With HSE06@PBE, we obtain for a two-dimensional structure of 2H-tungsten(IV) sulfide (P63/mmc, No. 194) (3L) a calculated min. direct gap of 2.292 eV. When bulk WS2 (P63/mmc) is measured, the smallest direct gap is 1.97 eV (spectroscopic ellipsometry). With PBE0@PBE, we obtain for the (110) surface of Rb2ClBr (P4/mmm) (8.7 Å film) a calculated VBM–CBM gap of 5.70 eV.